Simulation summary

| Crystal | Space group | System | Method | Remark | Result | observed |
|---|---|---|---|---|---|---|
| MoNi7 | P-6m2 | +1% biaxial strain in the (0001) plane | DFT-LDA | - | average volume per atom 10.7 A^3/atom | - |
| TaNb3S8 | #44 | - | r²SCAN+D3(BJ) | - | average volume per atom 19.1 A^3/atom | - |
| Ti2MnRh2CuGa2 | #115 | - | DFT (r2SCAN) | - | formation energy per atom -0.60 eV per atom | - |
| Cu2GeP2 | #122 | - | DFT (r2SCAN) | - | calculated density 5.316 g/cm³; average nearest-neighbor distance 2.290 angstrom; a 6.436 angstrom; c-axis length 7.894 angstrom; average nearest-neighbor distance at the 4-coordinate Ge site 2.319 angstrom | - |
| BaNi4O8 | #166 | - | SCAN | - | net magnetization 0.16 μ_B/atom | - |
| LaYCu2O4 | #164 | - | WC | - | arithmetic mean of the Voigt and Reuss shear moduli 26.16 GPa; E_VRH 72.99 GPa; c11 168.1 GPa; c12 72.33 GPa; c13 86.61 GPa | - |
| TlAu2PO4 | I-42m | - | DFT (r2SCAN) | - | average volume per atom 15.0 A^3/atom | - |
| ScTiMn2 | #123 | - | DFT (PBEsol) | - | average DOS within approximately ±0.2 eV of the Fermi level 1.087 states/eV per atom; Fermi-surface average of v_F 2.907 10⁵ m/s; spin polarization near the Fermi level -72.99 %; highest spin moment of any atom 1.544 Bohr magnetons | - |
| LiNb13O33 | #12 | +0.75% shear deformation between [100] and [010] | BEEF-vdW | doubtful: the cells may differ in a second way, such as a distortion that only some of them made, so their differences needn't come from the stated change | hole conductivity effective mass (directional harmonic mean) 8.081 m0 | - |
| In4NAsBi2 | P3m1 | - | PET-OMat-S (machine-learned potential) | without LO-TO splitting | ω_max(Γ) 462 cm^-1 | - |
| CuIn2Bi | #160 | - | DFT (PBEsol) | - | average DOS within approximately ±0.2 eV of the Fermi level 0.439 states/eV per atom; Fermi-surface average of v_F 9.147 10⁵ m/s | - |
| HfPt3 | Pm-3m | on the lattice of CrPt3 | hybrid DFT (HSE06) | - | VRH Poisson's ratio 0.301; polycrystalline longitudinal sound velocity 5.244 km s⁻¹; transverse elastic wave velocity in the polycrystal 2.800 km s⁻¹; θ_D^el 379.4 K | - |
| CoFe6 | #166 | at the lattice parameters of CoCu6 | DFT (PBEsol) | - | calculated E_g 0.00 eV | - |
| SrCdYTaO6 | #216 | - | DFT (PBEsol) | - | formation energy per atom -2.44 eV per atom | - |
| Hf6MnAsP | #174 | collinear AFM, moments changing sign from one (10-11) plane to the next | DFT (PBEsol) | - | average volume per atom 17.8 A^3/atom | - |
| AlCo | #62 | - | DFT (PBEsol) | - | average volume per atom 11.7 A^3/atom | - |
| hcp Mg | #194 | (0001) in-plane biaxial strain of +3%, no out-of-plane cell relaxation | DFT (PBEsol) | - | Fermi-surface average of v_F 10.23 10⁵ m/s; mean in-plane stress (negative in compression) 2.381 GPa | - |
| UAu2 | P6/mmm | - | HISS | not the ground state; doubtful: it relaxed to a cell whose proportions differ from the given one's by over 8% | average volume per atom 21.2 A^3/atom | volume = 20.31 Å³/atom (diffraction) |
| Fe2Mn | #164 | - | MEAM (force field) | - | arithmetic mean of the Voigt and Reuss shear moduli 77.25 GPa; E_VRH 197.3 GPa; c11 259.5 GPa; c12 79.31 GPa; c13 83.79 GPa; c33 318.9 GPa | - |
| Ca2Ir4ZnSi3 | #115 | - | N12-SX | - | average DOS within approximately ±0.2 eV of the Fermi level 0.232 states/eV per atom | - |
| TiWGe | P4/nmm | - | mBEEF | - | calculated E_g 0.00 eV | - |
| Ni4Pt4Cu | #139 | +1.5% equibiaxial strain in (110) | MACE-MPA-0 (machine-learned potential) | - | strain energy 3.578 meV/atom; mean in-plane stress (negative in compression) 2.723 GPa | - |
| BaSnO3 | #123 | at the lattice parameters of BaTiO3 | WC | - | hole conductivity effective mass (directional harmonic mean) 0.904 m0 | - |
| Ni5PdIn2 | #139 | - | SevenNet-l3i5 (machine-learned potential) | without LO-TO splitting | ω_max(Γ) 263 cm^-1 | - |
| Mg2GeO4 | #122 | - | DFT (PBEsol) | without LO-TO splitting | ω_max(Γ) 754 cm^-1 | Mg2GeO4 (Fd-3m): highest zone-centre phonon = 777 cm⁻¹ (powder, Raman) |
| MnOsSi2 | #4 | 6 GPa | DFT (PBEsol) | - | average DOS within approximately ±0.2 eV of the Fermi level 0.629 states/eV per atom; spin polarization near the Fermi level -31.01 %; highest spin moment of any atom 0.720 Bohr magnetons | - |
| La2PdAs2 | #194 | +3% equibiaxial strain in (0001) | PET-OMAD-S (machine-learned potential) | - | strain energy 16.91 meV/atom; mean in-plane stress (negative in compression) 3.861 GPa | - |
| PS3F | #7 | (100) in-plane biaxial strain of +3.6%, no out-of-plane cell relaxation | r²SCAN+D3(BJ) | - | average electron effective mass 1.54 m0 | - |
| La2NiSb | #62 | [001] axis strained uniaxially by -1% | hybrid DFT (HSE06) | - | calculated E_g 0.00 eV | - |
| MnCu2Pt2Pd4 | #44 | - | mBEEF | - | average DOS within approximately ±0.2 eV of the Fermi level 0.611 states/eV per atom; spin polarization near the Fermi level 4.35 %; highest spin moment of any atom 4.056 Bohr magnetons | - |
| Li2HgGeS2Se2 | #42 | +1% equibiaxial strain in (001) | DSH | - | calculated minimum vertical band gap 2.588 eV | - |
| Ta4AuC2Bi | #187 | - | DFT (PBEsol) | - | average volume per atom 15.4 A^3/atom | - |